Calculated properties

HSE06+D3 run on LuRh2 Laves phase finished: atomic volume = 16.2 Å^3/atom [measured: volume = 16.99 Å³/atom (diffraction)]
r2SCAN run on rhombohedral CdCl2 (R-3m, no. 166) finished: atomic volume = 26.1 Å^3/atom [measured: volume = 24.94 Å³/atom (diffraction)]
PET-OMATPES (a learned potential that was trained on r2SCAN), at its own relaxed structure and not DFT's run on witherite (BaCO3) (Pnma) finished: atomic volume = 15.2 Å^3/atom [measured: volume = 15.22 Å³/atom (diffraction)]
revPBE+D3 run on orthorhombic HgCdSBr (Cmmm, no. 65) finished: atomic volume = 26.4 Å^3/atom